## Cd3HgS2Se2 (Pmm2, orthorhombic), +1.5% biaxial strain in the (100) plane
MACE-MPA-0 (machine-learned potential) results
volume per atom: 28.9 Å³/atom

## hafnium tungsten nitride (HfWN2) (P-6m2, hexagonal)
PBEsol results
DOS within ~0.2 eV of EF: 0.327 states/eV per atom
average Fermi velocity: 2.781 10⁵ m/s

## silver lithium chloride (AgLiCl2) (R-3m, rhombohedral)
PBEsol results
volume per atom: 18.4 Å³/atom

## KLiNb2O6 (R3)
PBE results
remark: doubtful: it includes the strain energy of another functional's geometry
E_f: -2.48 eV/atom

## HgCdSTe (P3m1, trigonal), +1.5% uniaxial strain along [11-20], other dimensions held
PBEsol results
mean distance to the closest neighbouring atom: 2.625 Å
shortest S–neighbor distance in the first coordination shell: 2.555 Å
d_max from S to its first coordination shell: 2.625 Å

## ScCu2GaO4 (P-3m1), +3% biaxial strain in the (0001) plane, other dimensions held
r2SCAN results
electron effective mass: 0.48 m₀

## ReO3-type tungstic oxide
PET-OMat-S (machine-learned potential) results
arithmetic mean of the Voigt and Reuss shear moduli: 125.2 GPa
Young's modulus (Voigt–Reuss–Hill average): 315.7 GPa
energy difference ΔE with respect to the P6/mmm phase: -2.96 meV atom⁻¹
Voigt-Reuss-Hill Poisson ratio ν_VRH: 0.261
longitudinal wave velocity of the polycrystalline aggregate: 7.591 km/s
transverse wave speed cT in a polycrystalline solid: 4.321 km/s

## zirconium platinum silicide (ZrPtSi) (F-43m, cubic), -1.5% biaxial strain in the (001) plane, other dimensions held
PET-MAD-S 1.6+D3(BJ) (machine-learned potential) results
strain energy per atom: 10.11 meV atom⁻¹
mean in-plane stress σ∥ (positive = tensile): -6.046 GPa

## SrCaO2 (Pnma)
rigid-ion Morse (force field) results
volume per atom: 15.9 Å³/atom

## Hf4GeAlC2 (P-6m2, hexagonal)
PBE results
volume per atom: 16.3 Å³/atom

## scandium aluminum yttrium nitride (Sc2AlY3N6) (P2/m, monoclinic)
PBEsol results
remark: without LO-TO splitting
highest phonon wavenumber at q = 0 (without LO–TO splitting): 631 cm-1

## Sc2Se2Te, sheet, +1.2% biaxial strain in its plane
PBE+SOC results
remark: without LO-TO splitting
highest phonon wavenumber at q = 0 (without LO–TO splitting): 256 cm-1

## Cd3SeTe2 (I-4m2)
PBEsol results
volume per atom: 32.1 Å³/atom

## ZrTi3O8 (C222)
GW (G₀W₀@PBE) results
theoretical bandgap energy: 3.65 eV

## rutile-type tantalum(IV) oxide
SevenNet-l3i5 (machine-learned potential) results
volume per atom: 12.0 Å³/atom
experimental value: TaO2 (I41/a): volume 11.31 Å³/atom (diffraction)

## NbW2CN2 (P3m1)
SevenNet-0 (machine-learned potential) results
lowest optical-branch frequency at the BZ center (negative for an imaginary mode): 54.16 cm-1

## rock-salt zinc(II) oxide, +1% biaxial strain in the (001) plane, other dimensions held
r2SCAN+D3(BJ)-ATM results
strain energy per atom: 2.505 meV atom⁻¹
mean in-plane stress σ∥ (positive = tensile): 4.032 GPa

## MgHgZn2S4 (P3m1), -1.2% biaxial strain in the (0001) plane
PET-OMat-S (machine-learned potential) results
volume per atom: 22.2 Å³/atom

## Al2PSb (R3m, rhombohedral)
PBE results
electron effective mass: 0.15 m₀

## yttrium scandium indium nitride (YSc2InN4) (I-4m2, tetragonal), +1.5% biaxial strain in the (001) plane
r2SCAN results
cell parameter a: 4.725 Å
lattice constant c: 9.185 Å
ρ_calc: 5.662 g/cm3
mean distance to the closest neighbouring atom: 2.248 Å
shortest Y–neighbor distance in the first coordination shell: 2.364 Å
d_max from Y to its first coordination shell: 2.380 Å

## MgZnTe2 (P3m1)
SevenNet-l3i5 (machine-learned potential) results
E_f: -0.67 eV/atom

## rock-salt zirconium mononitride (Fm-3m, cubic)
PBE results
DOS within ~0.2 eV of EF: 0.320 states/eV per atom

## beryllium zinc telluride (BeZn3Te4) (Cm, monoclinic), +2% uniaxial strain along [001]
MACE-MPA-0 (machine-learned potential) results
strain energy per atom: 2.174 meV atom⁻¹
axial stress under uniaxial loading (tensile positive): 1.251 GPa

## bcc Fe (Im-3m), at 8 GPa
RPBE results
volume per atom: 11.2 Å³/atom
experimental value: Fe (Im-3m) at ambient pressure: volume 11.70 Å³/atom (8 K, diffraction)

## NiCu4 intermetallic (R-3m, rhombohedral), -2.4% uniaxial strain along [0001]
PET-OMat-S (machine-learned potential) results
volume per atom: 11.4 Å³/atom

## SnSi3 (R3m), on the lattice of GeSi3
PBE results
B0: 113 GPa

## titanium platinum silicide (TiPtSi) (Pnma, orthorhombic), on the lattice of TiCoSi
PBEsol results
DOS within ~0.4 eV of EF: 0.364 states/eV per atom

## tantalum niobium nitride (TaNb5N6) (Pmm2, orthorhombic), +1% biaxial strain in the (100) plane, other dimensions held
PBEsol results
strain energy per atom: 4.797 meV atom⁻¹
mean in-plane stress σ∥ (positive = tensile): 8.039 GPa

## Hg4S3Se (P3m1, trigonal), on the lattice of Cd4S3Se
PBEsol results
arithmetic mean of the Voigt and Reuss shear moduli: 13.62 GPa
Young's modulus (Voigt–Reuss–Hill average): 38.19 GPa
stiffness matrix element C11: 84.57 GPa
stiffness matrix element C12: 59.23 GPa
stiffness matrix element C13: 50.45 GPa
stiffness matrix element C33: 95.90 GPa

## SrIn2Ag intermetallic (P4/mmm, tetragonal), +1.5% uniaxial strain along [100]
r2SCAN results
DOS within ~0.2 eV of EF: 0.347 states/eV per atom
average Fermi velocity: 7.337 10⁵ m/s

## erbium manganese arsenide (Er2Mn3As4) (P21/c, monoclinic)
PBE results
volume per atom: 17.9 Å³/atom

## rutile nickel difluoride (P42/mnm, tetragonal), +1.6% uniaxial strain along [110]
PBEsol results
cell parameter a: 4.677 Å
lattice constant c: 3.020 Å
ρ_calc: 4.863 g/cm3
mean distance to the closest neighbouring atom: 1.992 Å
shortest Ni–neighbor distance in the first coordination shell: 1.984 Å
d_max from Ni to its first coordination shell: 2.012 Å
experimental value: unstrained NiF2 (P42/mnm): density 4.72 g/cm³ (pycnometry in benzene); unstrained NiF2 (rutile, P42/mnm): a = 4.65, c = 3.08 Å